{"formula": "monoclinic GaTlSe2", "sg": "#15", "xc": "r²SCAN+rVV10", "length of lattice vector a [Å]": 10.753, "b lattice parameter [Å]": 10.746, "cell length c [Å]": 15.628, "angle between the a and c axes [deg]": 100.84, "measured": "a = 10.772, b = 10.771, c = 15.636 Å (monoclinic layered, literature crystal structure, on the paper's own axes)"}
{"formula": "orthorhombic perovskite InLaO3", "xc": "PBE", "average volume per atom [Å^3/atom]": 14.5, "measured": "volume 13.97 Å³/atom (295 K, diffraction)"}
{"formula": "OsO2 (osmium oxide)", "sg": "#136", "xc": "r²SCAN+rVV10, corrected for spin-orbit coupling", "heat of formation [eV/atom]": -1.11, "measured": "formation enthalpy -1.02 eV/atom (298 K)"}
{"formula": "orpiment (As2S3)", "xc": "BLYP", "length of lattice vector a [Å]": 5.085, "b lattice parameter [Å]": 17.922, "cell length c [Å]": 12.521, "angle between the a and c axes [deg]": 113.97, "measured": "a = 4.263, b = 9.606, c = 12.184 Å (monoclinic alpha (orpiment), 300 K, P21/c setting, synchrotron powder XRD, on the paper's own axes)"}
{"formula": "B2 AlFe", "xc": "revPBE", "remark": "in the listed cell's axes, as a mean over any domains of the calculated P4/mmm structure", "C11 [GPa]": 228, "C12 [GPa]": 96.5, "C13 [GPa]": 96.5, "C33 [GPa]": 228, "C44 [GPa]": 128, "C66 [GPa]": 128}
{"formula": "tetragonal FeTe", "sg": "P4/nmm", "xc": "r²SCAN0", "average volume per atom [Å^3/atom]": 29.8, "measured": "FeTe (P63/mmc): volume 17.67 Å³/atom (diffraction)"}
{"formula": "geikielite (TiMgO3)", "sg": "#148", "xc": "r²SCAN+D4, under hydrostatic pressure", "bulk modulus B0 [GPa]": 179, "measured": "bulk modulus 161 GPa (single crystal, high-pressure single-crystal X-ray diffraction)"}
{"formula": "monoclinic KClO3", "sg": "P21/m", "xc": "vdW-DF3-opt2", "heat of formation [eV/atom]": -0.87, "measured": "formation enthalpy -391 kJ/mol (298 K)"}
{"formula": "matlockite-type BiOI", "case": "geometry from r2SCAN plus rVV10 nonlocal correlation", "xc": "G0W0 from r²SCAN, plus r²SCAN's shift by spin-orbit coupling", "computed energy band gap [eV]": 2.36, "measured": "band gap 1.7 eV (matlockite, indirect, approximate value)"}
{"formula": "EuZnGeS4", "sg": "Fddd", "xc": "HSE06+D3", "average volume per atom [Å^3/atom]": 22.1, "measured": "volume 23.04 Å³/atom (296 K, diffraction)"}
{"formula": "antigorite (Mg48Si34O147H62)", "xc": "HSE06+D3", "G_iso [GPa]": 41.9, "tensile modulus (isotropic) [GPa]": 105, "Poisson's ratio (polycrystalline average)": 0.255, "C11 [GPa]": 105, "C12 [GPa]": 17.5, "C13 [GPa]": 20.4}
{"formula": "spinel Cr2CdSe4", "case": "geometry optimized at the r²SCAN-D4 level", "xc": "HSE06", "remark": "on the structure from r²SCAN+D4", "high-frequency relative permittivity": 8.75, "measured": "electronic permittivity 11.3 (spinel, 80 K)"}
{"formula": "GaNb4S8", "sg": "F-43m", "xc": "optB86b-vdW", "net spin moment [μB per atom]": 0.00}
{"formula": "Re2C (rhenium carbide)", "sg": "#194", "xc": "r²SCAN", "average volume per atom [Å^3/atom]": 11.5}
{"formula": "Ga5Dy3O12 garnet", "xc": "HSEsol", "heat of formation [eV/atom]": -2.78}
{"formula": "CsCl-type PdLu", "sg": "#221", "xc": "r²SCAN0", "average volume per atom [Å^3/atom]": 20.1, "measured": "volume 20.04 Å³/atom (diffraction)"}
{"formula": "CeTe3", "sg": "Cmcm", "xc": "r²SCAN+rVV10, corrected for spin-orbit coupling", "heat of formation [eV/atom]": -1.17}
{"formula": "Zn2In2S5 (zinc indium sulfide)", "sg": "#160", "xc": "AM05", "average volume per atom [Å^3/atom]": 21.9, "measured": "volume 22.00 Å³/atom (diffraction)"}
{"formula": "In2Li2SiS6", "sg": "#9", "xc": "PBEsol", "length of lattice vector a [Å]": 12.046, "b lattice parameter [Å]": 7.002, "cell length c [Å]": 12.034, "angle between the a and c axes [deg]": 110.29, "measured": "a = 12.074, b = 7.022, c = 12.08 Å (single crystal, 296 K, single-crystal diffraction, on the paper's own axes)"}
{"formula": "rock-salt CaSe", "sg": "Fm-3m", "case": "on the r2SCAN+rVV10 structure", "xc": "QSGW", "computed Eg (direct) [eV]": 5.53, "measured": "smallest direct gap 4.9 eV (NaCl structure, 2 K, at X)"}
{"formula": "Ga4Pb4GeS12", "sg": "#114", "xc": "HSE06+D3", "computed energy band gap [eV]": 2.99, "measured": "band gap 2.28 eV (optical absorption edge)"}
{"formula": "NiAs-type SnPt", "xc": "SCAN", "length of lattice vector a [Å]": 4.113, "cell length c [Å]": 5.415, "measured": "a = 4.111, c = 5.439 Å (NiAs type (B8), X-ray diffraction)"}
{"formula": "B2 CoTi", "sg": "#221", "xc": "r²SCAN0", "C33 [GPa]": 290, "C44 [GPa]": 124, "C66 [GPa]": 124, "measured": "C44 68 GPa (rectangular parallelepiped resonance)"}
{"formula": "double perovskite WMgBa2O6", "sg": "#225", "case": "based on the r2SCAN crystal structure", "xc": "HSE06 with spin-orbit coupling", "computed energy band gap [eV]": 4.32}
{"formula": "Nd3Te4", "sg": "I-43d", "xc": "optB86b-vdW", "average volume per atom [Å^3/atom]": 30.4, "measured": "volume 29.95 Å³/atom (diffraction)"}
{"formula": "CaB4O7", "sg": "P21/c", "xc": "optB88-vdW", "computed Eg (direct) [eV]": 5.77}
{"formula": "Fe3Al2Si4", "sg": "Cmcm", "xc": "HSE06", "net spin moment [μB per atom]": 0.00}
{"formula": "intermetallic Sc5Pb3", "sg": "#193", "xc": "HSE06+D3", "length of lattice vector a [Å]": 8.350, "cell length c [Å]": 6.030, "measured": "a = 8.467, c = 6.158 Å (diffraction)"}
{"formula": "chalcopyrite SnZnSb2", "xc": "r²SCAN", "computed Eg (direct) [eV]": 0.18, "measured": "band gap 0.4 eV (chalcopyrite, 298 K)"}
{"formula": "orthopyroxene-type MnGeO3", "xc": "HSE06+D3", "remark": "D3 may have made this false; in its own antiferromagnetic order", "net spin moment [μB per atom]": 0.00}
{"formula": "sapphire (Al2O3)", "xc": "LDA", "C33 [GPa]": 492, "C44 [GPa]": 152, "C66 [GPa]": 164, "measured": "C33 502 GPa (corundum, single crystal, adiabatic), C44 147 GPa (corundum, single crystal, adiabatic), C66 168 GPa (corundum, single crystal, adiabatic)"}
{"formula": "Cr23C6 (chromium carbide)", "sg": "#225", "xc": "HSE06", "net spin moment [μB per atom]": 0.14}